Computed values

Within DFT-r2SCAN, SrLaAu<sub>10</sub> [Pmmm] is found to have a unscreened plasma energy of free electrons of 5.14 eV, a least unscreened plasma energy over polarisations of 3.74 eV, a plasmonic quality −ε1/ε2 at 633 nm of 0.71, a sunlight absorbed by an opaque piece of 34 %, a daylight through a 10 nm film of 44 % and a width of hyperbolic range of 0.00 eV. Within r2SCAN+U, Tl<sub>2</sub>PbNiF<sub>6</sub> [Pmmn] is found to have a sizes of spin moments (with spin-orbit coupling, Ni) of 1.74 μB. LaSe<sub>2</sub> [Pma2] was studied in DFT-HSE06, where its theoretical least direct gap equals 1.19 eV and its theoretical band gap with spin-orbit coupling equals 0.51 eV. As measured, LaSe2 (P21/c) has a band gap of 1.06 eV (film, optical transmission). Ti<sub>2</sub>Pt<sub>2</sub>AlSb [I-42d] was studied in r2SCAN with spin–orbit coupling, where its valence spin splitting equals 0.00 meV and its conduction spin splitting equals 0.00 meV. Within DFT-r2SCAN, PuPd2Si2 [I4/mmm] is found to have an interband ε2 (0.5 eV) of 92, an interband ε2 (0.75 eV) of 59, an interband ε2 (1 eV) of 36, an interband ε2 (1.25 eV) of 26, an interband ε2 (1.5 eV) of 19 and an interband ε2 (2 eV) of 13. Co<sub>5</sub>Ni<sub>2</sub>Pt [Pmmn] was studied in DFT-r2SCAN, where its mean Bader basin volume (Co) equals 10.5 Å³, its mean Bader basin volume (Ni) equals 10.6 Å³ and its mean Bader basin volume (Pt) equals 16.6 Å³. Within DFT-r2SCAN, CrCo<sub>2</sub>Rh<sub>9</sub> [P4/mmm] is found to have a site moments (Cr) of -2.75 μB and a site moments (Co) of 2.24 μB. La<sub>4</sub>Ag<sub>2</sub>C [C2/m] was studied in DFT-r2SCAN, where its elastic constant (C44) equals 23.9 GPa, its elastic constant (C55) equals 17.7 GPa, its elastic constant (C66) equals 13.4 GPa, its elastic constant (C15) equals 4.5 GPa, its elastic constant (C25) equals -0.8 GPa and its elastic constant (C35) equals -1.1 GPa. Within r2SCAN+rVV10, Sb<sub>2</sub>Br<sub>9</sub> [P-3m1] is found to have a nearest neighbours (Sb–Br) of 2.50 Å. ZrMnC [P-62m] was studied in DFT-r2SCAN, where its nearest neighbours (Mn–C) equals 2.23 Å and its nearest neighbours (Zr–C) equals 2.50 Å. Ba<sub>2</sub>HgSb<sub>2</sub> [Cmc2<sub>1</sub>] was studied in r2SCAN+rVV10, where its energy above hull equals 23 meV/atom, its cohesive energy equals 3.18 eV/atom, its density equals 6.38 g/cm³ and its formation energy with spin-orbit coupling equals -1.034 eV/atom. Within DFT-r2SCAN, V<sub>2</sub>IrGa [Immm] is found to have a theoretical band gap of 0.00 eV.